DFT results

PW91 predicts that CdHgTe2 (P-4m2) has a minimum optical phonon frequency ω_min at the Γ point (imaginary modes negative) of 24.37 cm-1.
PBE predicts that Ti4PtAl7 (Pmmm) has a V/N of 15.8 Å^3/atom.
r2SCAN predicts that BiAuNAs (R3m) (at 3 GPa) has a V/N of 21.3 Å^3/atom.
PBEsol+U predicts that BaSrTi2O6 (P4/mmm) (at 3 GPa) has an electron band mass of 0.60 m_0.
r2SCAN gives a sheet of PbBr2 an EA of 4.10 eV.
PBE gives EuCaMn4P4 (P2/m) (+1.6% biaxial strain in the (001) plane) an a-axis lattice constant of 6.684 Å, a b of 3.862 Å, a c-axis length of 6.738 Å, a ρ_calc of 5.115 g/cm3, a mean nearest-neighbor separation of 2.398 Å and a distance from calcium to the closest atom in its first coordination shell of 2.916 Å.
PBEsol predicts that MgAg6Cl8 (Fm-3m) has a formation enthalpy of -0.72 eV/atom.
WC gives Ta3Zr3Sb2 (Pmm2) a DOS within ~0.2 eV of E_F of 1.185 states/eV per atom.
PBE+D3(BJ) gives ReSSe (P-6m2) a minimum optical phonon frequency ω_min at the Γ point (imaginary modes negative) of 28.63 cm-1.
PBE+D3(BJ) gives Ga2AlAs3 (C222) a V/N of 23.0 Å^3/atom.
PBEsol gives TiTa2NbCo8 (R3m) (+0.8% uniaxial strain along [0001]) a net magnetic moment μ of 0.13 Bohr magnetons per atom.
PBEsol gives PbSi3Ge4 (P3m1) (-1.5% biaxial strain in the (0001) plane) a V/N of 22.9 Å^3/atom.
LDA (VWN) gives a two-dimensional structure of SnPtSe2S2 a calculated band-gap energy of 0.67 eV.
r2SCAN+rVV10 predicts that rock-salt InN (Fm-3m) (on the lattice of ScN) has a calculated band-gap energy of 1.23 eV. Experimentally, unstrained InN (P63mc) has a band gap of 0.7 eV (approximate).
PET-MAD-S 1.6 (machine-learned potential) gives HfWN (Cm) (remark: without LO-TO splitting) a maximum zone-center phonon frequency (no LO-TO splitting) of 652 cm-1.
PBEsol predicts that Ti3Co3SiGe2 (P-62c) has a DOS within ~0.4 eV of E_F of 0.800 states/eV per atom and a maximum atom-resolved spin moment of 0.014 μB.
PET-OMat-S (machine-learned potential) gives Pt2PdNiSi4 (Pm) a V/N of 14.5 Å^3/atom.
SevenNet-0 (machine-learned potential) predicts that HfSnO4 (P-4m2) (remark: without LO-TO splitting) has a maximum zone-center phonon frequency (no LO-TO splitting) of 667 cm-1.
PBE predicts that LuGa2AlO6 (Cm) has a V/N of 12.4 Å^3/atom.
PBE gives a two-dimensional structure of ReMoS2Se2 a DOS within ~0.2 eV of E_F of 0.451 states/eV per atom.
PBEsol gives 27R-SiC (+1.5% uniaxial strain along [0001]) an a-axis lattice constant of 3.074 Å, a c-axis length of 69.02 Å, a ρ_calc of 3.182 g/cm3, a mean nearest-neighbor separation of 1.888 Å, a distance from carbon to the closest atom in its first coordination shell of 1.887 Å and a longest C bond length in the first coordination shell of 1.915 Å. When unstrained SiC (27R, R3m) is measured, a = 3.08, c = 68 Å and the density is 3.21 g/cm³.
PBE+D3(BJ) predicts that simple cubic Ge has a B_0 of 77 GPa. As measured, Ge (diamond, Fd-3m) has a bulk modulus of 75.2 GPa (300 K).
PBEsol predicts that omega-Ti has a V/N of 16.5 Å^3/atom. As measured, Ti (P63/mmc) has a volume of 17.64 Å³/atom (diffraction).
optB88-vdW gives ZnLa2P2Te (P-6m2) a hole effective mass m_h* harmonically averaged over directions of 0.490 m_0.
PET-OMat-S (machine-learned potential) gives HfTiB2 (P21/m) (+0.5% biaxial strain in the (001) plane) an elastic strain energy of 0.782 meV/atom and a mean in-plane stress σ_∥ (positive = tensile) of 2.079 GPa.
PBE predicts that VAlCSi (R3m) has a ρ_calc of 4.095 g/cm3, a mean nearest-neighbor separation of 2.170 Å, an a-axis lattice constant of 2.948 Å, a c-axis length of 19.08 Å and a mean bond length between the V site and its 3 nearest neighbours of 2.073 Å.
PBE predicts that IrIn (Pm-3m) (+3% biaxial strain in the (001) plane) has a DOS within ~0.2 eV of E_F of 0.592 states/eV per atom, an average v_F of 3.806 10⁵ m/s, an elastic strain energy of 4.336 meV/atom and a mean in-plane stress σ_∥ (positive = tensile) of 3.459 GPa.
PBEsol gives MnCoFe2 (C2/m) (remark: doubtful) a distance from cobalt to the closest atom in its first coordination shell of 2.430 Å and a longest Co bond length in the first coordination shell of 2.449 Å.
PET-MAD-S 1.6 (machine-learned potential) gives B2PSb (R3m) a formation enthalpy of 0.06 eV/atom.
LDA gives SnCdO2 (Cm) a formation enthalpy of -1.30 eV/atom.
PBEsol gives beta′-MoO3 (P2_1/c) (+0.5% biaxial strain in the (001) plane) an elastic strain energy of 0.170 meV/atom and a mean in-plane stress σ_∥ (positive = tensile) of 0.365 GPa.
PW91 predicts that NbSi2CGe2 (P3m1) (remark: doubtful: it includes the strain energy of another functional's geometry) has a formation enthalpy of 0.26 eV/atom.